First-principles data

Crystal; Symmetry; Case; Theory; Remark; Magnetization M [μB per atom]; observed
U2O4BrCl; -; sheet; DFT-HSE06; -; 0.25; -
RhCo4Ga5; P4/mmm; (110) surface, 8.2 Å film; DFT-r2SCAN; doubtful; 0.21; -
FeNaGe2O6 pyroxene; -; (001) facet, 7.9 Å thick film; WC; not the ground state; 0.49; -
HfVS2Te2; P2/m; sheet, 1 layer; DFT-r2SCAN; -; 0.21; -
Ca2FeMoO6; P21/c; -; DFT-PBEsol; -; 0.40; net moment 0.36 μB/atom (give or take 0.1, with Fe on 4% of the Mo sites, at 5 K, by SQUID magnetometry, on a polycrystal)
Ni2PdZr2; -; (100) film, film thickness ~10 Å, plane indexed on the ordered lattice, Fe replacing the outermost Ni atoms; DFT-r2SCAN; -; 0.33; -
FeCo4; -; (0001) film, about 8 Å thick ({111} on the underlying cubic axes), with Mn for the outermost Co; DFT-PBEsol; -; 2.27; -
monoclinic Co4Rh2Ir; C2/m, No. 12; (100) facet, 8.5 Å thick film; DFT (LDA); -; 1.14; -
HoOH; F-43m; (110) surface, 9.2 Å film; DFT-PBEsol; -; 1.33; -
tetragonal FeCoScGe2; I-4m2, No. 119; (100) facet, 7.7 Å thick film; EV93; -; 0.43; -
orthorhombic NiSrF4; Cmc21, No. 36; (010) facet, 7.2 Å thick film; HISS; not the ground state; 0.33; -
RbMgCrBr6; P312; (11-20) surface, 10.0 Å film; DFT-PBEsol; -; 0.33; -
monoclinic Ni6CoHf2; C2/m, No. 12; (001) facet, 11.9 Å thick film; DFT-r2SCAN; -; 0.29; -
monoclinic TaTiO4; P2/c, No. 13; (010) facet, 5.6 Å thick film; DFT-PBEsol; -; 0.16; -
monoclinic AlAg2Mn2S6; C2/m, No. 12; (010) facet, 5.1 Å thick film; DFT (LDA); -; 0.62; -
orthorhombic SnRuLi2O6; Pnn2, No. 34; (100) facet, 4.9 Å thick film; DFT-r2SCAN; -; 0.00; -